Calculated properties

Compound; Space group; System; Functional; Volume per atom [A^3/atom]; observed
MgEu; Pm-3m; -3% uniaxial strain along [001]; PET-OMat-S (machine-learned potential); 32; -
ordered WSe1.75Te0.25; P3m1; -1.5% biaxial strain in the (0001) plane; GFN1-xTB (tight binding); 18; -
B2 ruthenium aluminide; -; at 2 GPa; PET-OMat-S (machine-learned potential); 13; RuAl (Pm-3m) at ambient pressure: volume 13.39 Å³/atom (diffraction)
W2MoS6O3; Cmmm; -; DFT-PBEsol; 23; -
L12 PtNi3; Pm-3m; at 2 GPa; DFT-PBE; 12; -
MgHg3S2Se2; Amm2; -; SevenNet-0 (machine-learned potential); 28; -
Ga4Sn3Pb; I-42m; -; PET-OMAD-S (machine-learned potential); 23; -
Al3PN2; Cmc2_1; -; DFT-PBEsol; 13; -
NiAs-type PtSn; P63/mmc; -; SevenNet-0 (machine-learned potential); 21; volume 19.78 Å³/atom (diffraction)
Ge5Si9; Cm; -; Tersoff (force field); 21; -
ordered CuS0.5Se0.5; P3m1; -1.5% uniaxial strain along [11-20]; rev-vdW-DF2; 18; -
2H-copper scandium oxide; -; -; DFT-PBEsol; 13; volume 12.78 Å³/atom (11 K, diffraction)
TaZrCN; P3m1; +2.4% uniaxial strain along [1-100]; r2SCAN+D3(BJ)-ATM; 12; -
Rb2SeCl3I3; R3m; at 2 GPa; PET-OMAD-S (machine-learned potential); 31; -
ZrSSe; P6_3mc; at 1 GPa; r2SCAN+D3(BJ); 23; -
Ni3PdSi4; Pm; +2.4% uniaxial strain along [010]; DFT-PBEsol; 13; -